Task: estimate the G0W0 from HSE06 result for SbTeI [C2/m] (after r2SCAN+rVV10 structural relaxation).
Answer: theoretical band gap 1.48 eV
When SbTeI (phase not stated) is measured, the optical gap is 1.28 eV (in the basal plane, light polarised E perpendicular to c).

Task: estimate the BEEF-vdW result for BaZnOS [Cmcm].
Answer: ΔHf -1.86 eV/atom

Task: estimate the MS2 result for α-KHF2 [I4/mcm] (remark: without LO-TO splitting).
Answer: highest Γ-point phonon frequency 1270 cm-1
In the lab, KHF2 (I4/mcm) shows a highest zone-centre phonon of 1450 cm⁻¹ (infrared absorption between 90 and 293 K).

Task: estimate the vdW-DF3-opt2 result for monoclinic Ag3VO4.
Answer: ΔHf -1.22 eV/atom